{"compound": "B2NSb", "space_group": "P3m1", "method": "LDA", "remark": "doubtful: it includes the strain energy of another functional's geometry", "heat of formation [eV per atom]": 0.71}
{"compound": "MnN2Se2", "space_group": "C2/m", "system": "magnetic ordering: 120° spiral", "method": "rev-vdW-DF2", "total magnetic moment per atom [μB/atom]": 0.00}
{"compound": "BeZrIrAl", "space_group": "F-43m", "method": "r2SCAN-L", "photon energy at which the absorption coefficient reaches 10 μm⁻¹ [eV]": 1.345, "reflectance (589 nm) [%]": 54.71, "n(589 nm)": 5.729, "optical constant k at λ = 589 nm": 2.307, "n(193 nm)": 1.879, "optical constant k at λ = 193 nm": 2.738}
{"compound": "UPt4Au", "space_group": "F-43m", "method": "MS1", "V/N [A^3/atom]": 17.1}
{"compound": "Ti2WPt3", "space_group": "P3m1", "system": "at 12 GPa", "method": "PBEsol", "V/N [A^3/atom]": 14.6}
{"compound": "Nb2PtAl3", "space_group": "P63/mmc", "method": "r2SCAN", "crystallographic density Dx [g/cm3]": 8.215, "average nearest-neighbor distance ⟨dNN⟩ [angstrom]": 2.623, "lattice constant a [angstrom]": 5.196, "lattice parameter c [angstrom]": 7.987, "mean bond length between the Pt site and its 6 nearest neighbours [angstrom]": 2.520}
{"compound": "BaLaAgS3", "space_group": "Cmcm", "method": "PBEsol", "incompressibility [GPa]": 50}
{"compound": "C15 NbCo2", "space_group": "Fd-3m", "system": "[111] axis strained by -3.6%, remaining dimensions unchanged", "method": "PBEsol", "near-Fermi-level density of states (DOS, window half-width ≈ 0.2 eV) [states/eV per atom]": 1.498, "E_strain [meV/atom]": 25.47, "σ (uniaxial, tension positive) [GPa]": -19.08}
{"compound": "KAgCl3", "space_group": "R-3c", "system": "started as R-3c", "method": "LDA", "remark": "doubtful: it includes the strain energy of another functional's geometry", "heat of formation [eV per atom]": -1.22}
{"compound": "Zr2PbB", "space_group": "R-3m", "method": "HSE06", "near-Fermi-level density of states (DOS, window half-width ≈ 0.2 eV) [states/eV per atom]": 0.238, "⟨vF⟩ [10⁵ m/s]": 7.041}
{"compound": "MoRh2Pt", "space_group": "Pmm2", "system": "+2.25% [010] uniaxial strain", "method": "r2SCAN", "longest center-to-vertex distance in the Mo coordination polyhedron [angstrom]": 2.767, "average lateral strain [%]": -0.661}
{"compound": "NaAg3HfTe4", "space_group": "P-43m", "system": "[001] axis strained by +2.4%, remaining dimensions unchanged", "method": "AK13", "average electron effective mass [m₀]": 1.76}
{"compound": "TaFe4Cd", "space_group": "F-43m", "method": "SOGGA11", "near-Fermi-level density of states (DOS, window half-width ≈ 0.2 eV) [states/eV per atom]": 0.801, "spin polarization near EF [%]": 9.14, "maximum local spin moment [Bohr magnetons]": 1.682}
{"compound": "MnCo2Al", "space_group": "Fm-3m", "experiment": "saturation moment per atom = 1.018 μB", "method": "v2-sregTM", "total magnetic moment per atom [μB/atom]": 1.00}
{"compound": "NaNbS2", "space_group": "P-6m2", "system": "ε_biax = -1% in the (0001) plane", "method": "PBEsol", "orientationally averaged effective hole mass (harmonic average) [m₀]": 0.673, "E_strain [meV/atom]": 2.273, "mean biaxial stress (tension positive) [GPa]": -2.099}
{"compound": "Ba4TiRu3O12", "space_group": "R-3m", "system": "P = 5 GPa", "method": "MS1", "maximum local spin moment [Bohr magnetons]": 1.107}
{"compound": "Ir2PtPd", "space_group": "P4/mmm", "method": "r2SCAN", "crystallographic density Dx [g/cm3]": 19.50, "average nearest-neighbor distance ⟨dNN⟩ [angstrom]": 2.736, "lattice constant a [angstrom]": 2.754, "lattice parameter c [angstrom]": 7.702, "mean bond length between the Pd site and its 12 nearest neighbours [angstrom]": 2.748}
{"compound": "In2CO", "space_group": "R-3m", "system": "ε_biax = +1.6% in the (0001) plane", "method": "HSE06", "near-Fermi-level density of states (DOS, window half-width ≈ 0.2 eV) [states/eV per atom]": 0.065}
{"compound": "Na2InBO4", "space_group": "I-4", "method": "HSE06", "remark": "without LO-TO splitting", "highest Γ-point phonon frequency [cm-1]": 862}
{"compound": "Ni3Sn", "space_group": "Pm-3m", "system": "on the lattice of Ni3Fe", "method": "SevenNet-l3i5 (machine-learned potential)", "longitudinal wave velocity of the polycrystalline aggregate [km/s]": 6.742, "transverse elastic wave velocity in the polycrystal [km/s]": 3.004, "Debye temperature ΘD from the average sound velocity [K]": 452.8}
{"compound": "HfTi2Te6", "space_group": "P-31m", "system": "P-31m order with 33% unlike pairs", "method": "BEEF-vdW", "V/N [A^3/atom]": 29.5}
{"compound": "Al2SeSCl2", "space_group": "Pm", "system": "-2.4% uniaxial strain along [010]", "method": "rev-vdW-DF2", "remark": "doubtful", "average electron effective mass [m₀]": 0.29}
{"compound": "MnB4 (manganese tetraboride)", "space_group": "Pnnm", "system": "-0.75% [001] uniaxial strain", "method": "v2-sregTM", "total magnetic moment per atom [μB/atom]": 0.12}
{"compound": "CoPSe", "space_group": "P21/c", "system": "at 3 GPa", "method": "HSE06", "computed lowest direct band-gap energy E_dir [eV]": 1.561}
{"compound": "Ge3Sn8C", "space_group": "P3m1", "system": "ε_biax = -1.5% in the (0001) plane", "method": "PBEsol", "V/N [A^3/atom]": 27.9}
{"compound": "Hf2FeCu", "space_group": "P4/mmm", "method": "PBEsol+SOC", "computed VBM–CBM gap [eV]": 0.00}
{"compound": "Co5Pt6", "space_group": "Immm", "method": "PET-OMat-S (machine-learned potential)", "incompressibility [GPa]": 151}
{"compound": "ordered CuIn0.5Al0.5O2", "space_group": "P2/m", "system": "P = 3 GPa", "method": "PBEsol", "lowest optical phonon frequency at Γ (imaginary shown as negative) [cm-1]": 54.00}
{"compound": "CH7N7O4", "space_group": "Pc", "system": "+3.6% biaxial strain in the (001) plane", "method": "LDA", "remark": "doubtful", "orientationally averaged effective hole mass (harmonic average) [m₀]": 5.069}
{"compound": "CoIrGe2", "space_group": "P21", "system": "+1.6% uniaxial strain along [001]", "method": "rSCAN", "computed VBM–CBM gap [eV]": 0.00}
{"compound": "Cs2NaInClF5", "space_group": "I4mm", "method": "PET-OMat-S+D3(BJ) (machine-learned potential)", "remark": "without LO-TO splitting", "highest Γ-point phonon frequency [cm-1]": 432}
{"compound": "ordered In0.5Al0.5P", "space_group": "P-4m2", "system": "P = 2 GPa", "method": "LDA", "orientationally averaged effective hole mass (harmonic average) [m₀]": 0.251}